DFT results

Al2AsSb in P3m1, +1% biaxial strain in the (0001) plane / PET-OMAD-S (machine-learned potential) / mean atomic volume: 26.3 Å³/atom
In2Al2N3Sb in P3m1 / rev-vdW-DF2 / mean atomic volume: 16.7 Å³/atom
Pd2Ni5 in R-3m, spins ferromagnetic / PBEsol / mean atomic volume: 11.8 Å³/atom
silicon carbide in R3̄m, no. 166 / PBE / mean atomic volume: 11.1 Å³/atom [observed: SiC (R3m): volume 10.36 Å³/atom (diffraction)]
Ba₂FeSn₂O₇ in P4̄2₁m, no. 113 / PBE+U / mean atomic volume: 19.1 Å³/atom
MnFe in Pm3̄m, no. 221, +3% uniaxial strain parallel to [111] / MACE-MPA-0 (machine-learned potential) / mean atomic volume: 11.4 Å³/atom
RhPtTi₂ in P4/mmm, no. 123 / SevenNet-l3i5 (machine-learned potential) / mean atomic volume: 15.6 Å³/atom
PtCu₆ in R3̄m, no. 166, under an applied pressure of 2.5 GPa / r2SCAN / mean atomic volume: 12.1 Å³/atom
Na4Ag4SeSTe2 in I4mm, +3.6% biaxial strain in the (001) plane / PBEsol / mean atomic volume: 23.4 Å³/atom
MgZn₂SeTe₂ in Imm2, no. 44, (001) plane strained biaxially by -0.8% / PET-OMat-S+D3(BJ) (machine-learned potential) / mean atomic volume: 27.4 Å³/atom
KMgSb in P4/nmm, -3% biaxial strain in the (001) plane / PET-MAD-S 1.6 (machine-learned potential) / mean atomic volume: 30.5 Å³/atom [observed: unstrained KMgSb (P4/nmm): volume 31.65 Å³/atom (diffraction)]
In₅BN₄P₂ in P3m1, no. 156, (0001) plane strained biaxially by -1% / SevenNet-0+D3(BJ) (machine-learned potential) / mean atomic volume: 16.4 Å³/atom
V6O13 in C2/m, -1.5% biaxial strain in the (001) plane / CHGNet 0.3.0 (machine-learned potential) / mean atomic volume: 11.9 Å³/atom [observed: unstrained V6O13 (C2/m): volume 11.49 Å³/atom (diffraction)]
tin carbide in P6₃mc, no. 186, -3% uniaxial strain parallel to [11̄00] / PBEsol / mean atomic volume: 15.6 Å³/atom
Zr₈N₅ in P4̄m2, no. 115 / r2SCAN / mean atomic volume: 15.0 Å³/atom
wurtzite aluminum arsenide in P6₃mc, no. 186 / PET-OMAD-S+D3(BJ) (machine-learned potential) / mean atomic volume: 22.2 Å³/atom [observed: AlAs (F-43m): volume 22.67 Å³/atom (diffraction)]